Calculated properties

Ge2SnSiO8 (space group Pm), -1% biaxial strain in the (001) plane / rigid-ion Morse (force field) / cell volume per atom 10 Å^3/atom
TaNbO5 (space group Cm) / PBE / cell volume per atom 18 Å^3/atom
beta-Si3N4 / LDA / theoretical band gap 4.1 eV; vs measured: Si3N4 (amorphous): band gap = 5.0 eV (298 K)
orthorhombic MgSiN2, uniaxial strain ∥ [100]: +1% / PBE / electron effective mass m* 0.35 m₀
Ga1 In1 O6 Sc2 (space group Cm), uniaxial strain ∥ [010]: +1.5% / PBE / electron effective mass m* 0.44 m₀
Ge1 Hf5 N8 (space group R-3m) / PBEsol / m_h* (harmonic average over directions) 0.602 m₀
BaSrHfTiO6 (space group P4/nmm) / PBE (remark: doubtful) / electron effective mass m* 0.71 m₀
Cd2 N4 Si1 Sn1 (space group Pc), at the lattice parameters of Zn2SnSiN4 / LAK / m_h* (harmonic average over directions) 0.792 m₀
Ag1 Ga1 O4 Sr2 (space group P4/mmm) / MACE-MPA-0 (machine-learned potential) (remark: without LO-TO splitting) / ω_max(Γ) 639 cm^-1
Cd3 Hg1 S2 Se2 (space group Pmm2), (100) biaxial strain, ε = +1.5% / B3LYP / theoretical minimum direct band gap 1.400 eV
2H-WSSe (space group P63mc), +2% biaxial strain in the (0001) plane / r2SCAN / m_h* (harmonic average over directions) 0.606 m₀
Ge3 Ni4 Si1 (space group Pm), (010) biaxial strain, ε = +2.4% / PBE / electronic DOS in a window of about ±0.2 eV centered on the Fermi energy 0.351 states/eV per atom / mean in-plane stress σ_∥ (positive = tensile) 1.879 GPa
Fe2PCl (space group P4mm), on the lattice of Mn2PCl / r2SCAN / theoretical band gap 0.0 eV
Co1 Fe1 O2 (space group P4/mmm), (001) biaxial strain, ε_∥ = +1.5%, ε_⊥ = 0 / PBEsol (remark: not the ground state) / magnetic moment per atom 1.7 μ_B/atom
O7 Si2 Sn1 Zn1 (space group C2) / LDA / electron effective mass m* 0.38 m₀
C5 Ti3 W3 (space group Cm), (001) biaxial strain, ε = +2.4% / WC / electronic DOS in a window of about ±0.4 eV centered on the Fermi energy 0.373 states/eV per atom
spinel MgAl2S4 / SevenNet-0+D3(BJ) (machine-learned potential) / cell volume per atom 18 Å^3/atom; vs measured: MgAl2S4 (Pnma): volume = 19.10 Å³/atom (diffraction)
C2 Fe1 Ni1 O6 (space group R-3) / PET-OMat-S (machine-learned potential) (remark: not the ground state) / G_H 55.34 GPa / isotropic Young's modulus in the Voigt–Reuss–Hill (VRH) scheme 142.9 GPa / elastic stiffness constant C11 237.6 GPa / elastic stiffness constant C12 86.51 GPa / elastic stiffness constant C13 68.45 GPa / elastic stiffness constant C33 142.7 GPa
Mn3PtN (space group R-3m), at 8 GPa / r2SCAN / electronic DOS in a window of about ±0.4 eV centered on the Fermi energy 0.796 states/eV per atom / maximum atom-resolved spin moment 2.864 μ_B
F1 Sb1 Sr2 (space group P4/mmm) / PBEsol / elastic stiffness constant C44 23.56 GPa / Hill-averaged Poisson ratio 0.219 / polycrystalline longitudinal elastic wave velocity v_l 4.158 km/s / polycrystalline shear wave velocity 2.495 km/s / Debye temperature derived from elastic moduli 268.9 K
InAlNSb (space group P3m1), +1% uniaxial strain along [0001] / PET-OMat-S (machine-learned potential) (remark: without LO-TO splitting) / ω_max(Γ) 635 cm^-1
MgCd2O3 (space group P-3m1), +2% biaxial strain in the (0001) plane / PBE / cell volume per atom 13 Å^3/atom
C1 Mo4 N3 Ti8 (space group P-3m1), at the lattice parameters of Zr8Mo4CN3 / WC / electronic DOS in a window of about ±0.4 eV centered on the Fermi energy 1.210 states/eV per atom
wurtzite CdO (space group P63mc), (11-20) biaxial strain, ε = +2% / PBE / total energy per atom referenced to zero strain 3.687 meV atom⁻¹ / mean in-plane stress σ_∥ (positive = tensile) 1.890 GPa
Ga1 In6 P7 (space group R3m) / PBEsol / mass density 4.695 g/cc / average nearest-neighbor distance 2.502 angstrom / cell length a 4.113 angstrom / cell length c 70.63 angstrom / ⟨d⟩ from the In site to its 4 NNs 2.534 angstrom
La1 S1 (space group Fm-3m), at the lattice parameters of LaSe / PBE / bulk modulus B_0 47 GPa; vs measured: unstrained La1 S1 (fcc, Fm-3m): bulk modulus = 83 GPa
CdZnSnO4 (space group Imma), +1.6% biaxial strain in the (010) plane / PBEsol / longest O–neighbour distance in the first coordination sphere 2.357 angstrom / lattice strain Δd/d_0 of the (010) planes -1.222 %
B1 Cd2 La1 Ru2 (space group P4/mmm), (001) biaxial strain, ε = +1.5% / PBE / electronic DOS in a window of about ±0.2 eV centered on the Fermi energy 0.612 states/eV per atom
C15 CaPd2 / LDA / electronic DOS in a window of about ±0.2 eV centered on the Fermi energy 0.590 states/eV per atom
Al1 Fe1 La2 O6 (space group P4/mmm) / PBE (remark: doubtful) / maximum atom-resolved spin moment 2.063 μ_B
Mo2 S1 Se2 Te1 (space group P3m1), ordered P3m1 structure with 23% unlike-atom pairs / MACE-MPA-0+D3(BJ) (machine-learned potential) / relative energy vs. the P3m1 ordering with 31% heteroatomic pairs -2.690 meV atom⁻¹
Nb1 O4 V1 (space group Cmmm), uniaxial strain ∥ [001]: +1.5% / PBEsol / magnetic moment per atom 0.3 μ_B/atom